Na<sub>2</sub>ZnGe<sub>2</sub>S<sub>6</sub> [No. 9] was studied in revPBE (remark: it relaxed far from the starting structure), where its formation enthalpy equals -0.69 eV atom⁻¹.

Within SCAN, cubic Sc2O3 [Ia-3] is found to have a G (polycrystalline average) of 87.0 GPa, a Young's modulus (isotropic average) of 226 GPa, an effective isotropic Poisson ratio of 0.296, a second-order elastic constant C<sub>11</sub> of 291 GPa, a second-order elastic constant C<sub>12</sub> of 131 GPa and a second-order elastic constant C<sub>13</sub> of 131 GPa. In experiments on it, the shear modulus is 90.5 GPa (on a polycrystal), the Young's modulus is 229 GPa (powder, sonic resonance) and the Poisson's ratio is 0.288 (polycrystal, 99.8% dense, ultrasonic pulse-echo).

Within rev-vdW-DF2, chalcopyrite CdSnAs2 [I-42d] is found to have a longitudinal elastic wave velocity of 3.81 km s⁻¹, a speed of sound (shear) of 2.02 km s⁻¹ and a Θ<sub>D</sub> of 218 K. Experimentally, it has a transverse speed of sound of 2.06 km/s and a Debye temperature of 223 K (from elastic constants).

B1 lithium hydride was studied in RPBE, where its second-order elastic constant C<sub>33</sub> equals 74.1 GPa, its second-order elastic constant C<sub>44</sub> equals 46.6 GPa and its second-order elastic constant C<sub>66</sub> equals 46.6 GPa. As measured, LiH (Fm-3m) has a C44 of 46.2 GPa (NaCl type, single crystal, 298 K, 7Li isotope, ultrasonic).

WCl4 [C2/m] was studied in PBE0, where its calculated band-gap energy equals 2.10 eV.

antifluorite magnesium germanide was studied in r2SCAN+rVV10, where its static dielectric constant equals 19.3. Experimentally, it has a static permittivity of 21.7.

half-Heusler ErPdBi was studied in OFR2, where its unit-cell parameter a equals 6.586 Å. In experiments on it, a = 6.595 Å (300 K, powder X-ray diffraction).

heptachromium tricarbide (Cr<sub>7</sub>C<sub>3</sub>) [No. 62] was studied in revPBE, where its m<sub>spin</sub>(Cr) equals 0.00 Bohr magnetons.

EuF2 [Fm-3m] was studied in r2SCAN, Reuss's bound at 300 K, where its B<sub>0</sub> equals 72 GPa. Experiment gives it a bulk modulus of 64.4 GPa (fluorite, 300 K, adiabatic, ultrasonic pulse).

monoclinic copper germanium sulfide was studied in AM05, where its cell volume per atom equals 18.0 A^3/atom.

Th2S3 [Pnma] was studied in revPBE, where its total magnetic moment per atom equals 0.00 μB per atom.

Within LDA, cerium tritelluride (CeTe<sub>3</sub>) [No. 63] is found to have a cell volume per atom of 29.0 A^3/atom. Experimentally, CeTe3 (Ama2) has a volume of 31.13 Å³/atom (diffraction).

gray arsenic [No. 166] was studied in optB88-vdW, where its G (polycrystalline average) equals 24.7 GPa, its Young's modulus (isotropic average) equals 61.4 GPa, its effective isotropic Poisson ratio equals 0.243, its second-order elastic constant C<sub>11</sub> equals 120 GPa, its second-order elastic constant C<sub>12</sub> equals 42.1 GPa and its second-order elastic constant C<sub>13</sub> equals 28.9 GPa. When As (R-3m) is measured, the Young's modulus is 39 GPa, the C11 is 123.6 GPa (295 K, quoted from Pace et al.), the C12 is 19.7 GPa (α-As) and the C13 is 62.3 GPa (α-As).

rock salt zirconium carbide was studied in r2SCAN+D3, where its unit-cell parameter a equals 4.695 Å. In experiments on it, a = 4.696 Å (cubic, 298 K).

Within CAM-B3LYP, omeiite (OsAs<sub>2</sub>) (at the r²SCAN equilibrium geometry) is found to have a calculated band-gap energy of 3.71 eV. Measurements on it find an optical gap of 0.9 eV (300 K, direct).

Within PBE+D3, malayaite (CaSnSiO<sub>5</sub>) is found to have a static dielectric constant of 22.4. When it is measured, the static permittivity is 11.4 (polycrystal, microwave dielectric measurement).

Within vdW-DF-cx, LaNiC2 [Amm2] is found to have a cell volume per atom of 13.6 A^3/atom.

Within LAK, alpha-cadmium sulfate [No. 31] is found to have a formation enthalpy of -1.62 eV atom⁻¹. Experiment gives it a formation enthalpy of -933.4 kJ/mol, or -1.612 eV/atom (single crystal, 298 K).

alpha-copper(I) thiocyanate (at the r²SCAN equilibrium geometry) was studied in HSE06 with spin-orbit coupling, where its calculated band-gap energy equals 3.66 eV. In the lab, CuSCN (β, R3m) shows an optical gap of 3.6 eV (p-type, absorption edge at 345 nm, diffuse reflectance).

C15 LuIr<sub>2</sub> was studied in RPBE, where its formation enthalpy equals -0.78 eV atom⁻¹.

Within RPA, HfAg [No. 129] (at the r²SCAN equilibrium geometry) is found to have an energy required to separate the solid into free neutral atoms of 4.63 eV atom⁻¹.

Within rev-vdW-DF2, α-LiAlSi<sub>2</sub>O<sub>6</sub> is found to have a calculated band-gap energy of 5.51 eV.

Within PBE0, orthorhombic perovskite barium zirconium sulfide is found to have a cell volume per atom of 24.9 A^3/atom.

chalcopyrite silver gallium selenide was studied in SCAN, where its G (polycrystalline average) equals 18.3 GPa, its Young's modulus (isotropic average) equals 49.7 GPa, its effective isotropic Poisson ratio equals 0.359, its second-order elastic constant C<sub>11</sub> equals 78.0 GPa, its second-order elastic constant C<sub>12</sub> equals 49.7 GPa and its second-order elastic constant C<sub>13</sub> equals 51.0 GPa. Measurements on it find a C11 of 80.1 GPa (inelastic neutron scattering), a C12 of 51.6 GPa (inelastic neutron scattering) and a C13 of 52.6 GPa (inelastic neutron scattering).